First-principles data

Cs3K2AgSb2 (R-3m), under biaxial strain of -3.6% in the (10-10) plane, other dimensions fixed by sX-LDA → theoretical lowest direct band-gap energy E_dir 1.650 eV
Sn2H2Cl4 (P2_1/c), +2% equibiaxial strain in (001) by GLLB-SC → theoretical lowest direct band-gap energy E_dir 5.165 eV
WMo2S2Se4 (P3m1) by HSE06+D3(BJ) → theoretical lowest direct band-gap energy E_dir 1.402 eV
Sr4ZnCdO6 (C2/m), pressurized to 4 GPa by SCAN+rVV10 → theoretical lowest direct band-gap energy E_dir 1.257 eV
wurtzite HgSe (P6_3mc) by HSE12 → theoretical lowest direct band-gap energy E_dir 0.163 eV [measured: HgSe (F-43m): band gap 0.0 eV (zero-gap material)]
C14H16Ag2N6O8 (P-1) by GW (G0W0@r2SCAN) → theoretical lowest direct band-gap energy E_dir 5.284 eV
Al8As7Sb (I-42m) by GW (G0W0@r2SCAN) → theoretical lowest direct band-gap energy E_dir 2.090 eV
C6H3Cl3 (C2/c), pressurized to 1 GPa by r2SCAN+D3(BJ) → theoretical lowest direct band-gap energy E_dir 3.676 eV
KAg3CdC6N6 (P312) by evGW0@r2SCAN → theoretical lowest direct band-gap energy E_dir 5.347 eV
HfTi7O16 (P1), uniaxial strain ε = +2% along [001] by DFT-r2SCAN → theoretical lowest direct band-gap energy E_dir 2.816 eV
LaYSn2Sb2O12 (P31m), +2.25% equibiaxial strain in (0001) by DFT-PBEsol → theoretical lowest direct band-gap energy E_dir 1.859 eV
delafossite AgInO2 by GAM → theoretical lowest direct band-gap energy E_dir 0.999 eV [measured: smallest direct gap 3.0 eV (3-layer polytype, powder, diffuse reflectance)]